Computed values

In2O3 (R-3) | GLLB-SC | calculated direct gap Eg,dir 3.045 eV; vs observed: In2O3 (cubic, Ia-3): band gap 2.8 eV
InGa3O6 (Cm), ε_biax = +1.5% in the (001) plane | HSE06@PBE | calculated direct gap Eg,dir 3.071 eV; vs observed: In0.5Ga1.5O3 (alloy, monoclinic beta-Ga2O3 type (dominant), C2/m): band gap 4.55 eV (film)
Sr4BiNbO8 (C2/m) | HSE06@PBE | calculated direct gap Eg,dir 2.310 eV
MgZnO2 (R-3m), -2% strain applied along the [0001] axis | GW (G0W0 from PBEsol) | calculated direct gap Eg,dir 5.069 eV; vs observed: MgZnO2 (alloy, P63mc): band gap 4.5 eV (film)
Sr2TiN2Br2 (I4/mmm) | DFT (PBE) | calculated direct gap Eg,dir 0.444 eV
Mg3ZnO4 (Cmmm), -0.8% strain applied along the [010] axis | GW (G0W0 from PBE) | calculated direct gap Eg,dir 5.360 eV
defect chalcopyrite CdGa2Se4 | HSE06@PBE | calculated direct gap Eg,dir 2.262 eV; vs observed: smallest direct gap 2.32 eV (thiogallate, 300 K, allowed transition, optical)
γ-CuI (F-43m) | GFN1-xTB (tight binding) | calculated direct gap Eg,dir 2.678 eV; vs observed: band gap 2.95 eV (sphalerite, 298 K, direct)
Li2NbBiO6 (R3), +1% uniaxial strain along [0001] | HSE06@PBE | calculated direct gap Eg,dir 3.108 eV
zinc blende GeC (F-43m), +2.4% strain applied along the [111] axis | GW (G0W0 from PBE) | calculated direct gap Eg,dir 3.542 eV
rutile-type ZrO2 | r2SCAN meta-GGA | calculated direct gap Eg,dir 4.102 eV; vs observed: ZrO2 (monoclinic, P21/c): smallest direct gap 5.3 eV (electron energy loss spectroscopy)
BaAg2ZrTe4 (Cmm2), +3% uniaxial strain along [100], other dimensions held | HSE03 | calculated direct gap Eg,dir 1.986 eV